- Ti3In3Al2, (10-10)-cut slab, about 13 Å thick (on the ordered crystal's own axes): HSE06 computed VBM–CBM gap 0.00 eV
- CsRu2As2 (I4/mmm), (101) surface, 3.9 Å film: PBEsol computed VBM–CBM gap 0.00 eV
- TlCdBr3 (Pnma), (010) surface, 4.1 Å film: HISS computed VBM–CBM gap 5.08 eV
- Ba2Y2O5 (C2/m), (010) surface, 8.5 Å film: HSE12 computed VBM–CBM gap 3.71 eV
- ordered Hf0.5Ti0.5N (R-3m), (11-20) surface, 7.7 Å film: HSE06 computed VBM–CBM gap 0.00 eV
- bismuth disulfide (C2/m): r2SCAN+D3(BJ) computed VBM–CBM gap 1.33 eV; vs experiment: band gap = 1.1 eV (monoclinic high-pressure phase, powder, UV-Vis-NIR spectroscopy)
- AuCu5Sn6 (P-31m), (11-20) surface, 7.2 Å film: PBEsol computed VBM–CBM gap 0.00 eV
- ilmenite-type zinc metagermanate (R-3): HSEsol computed VBM–CBM gap 4.19 eV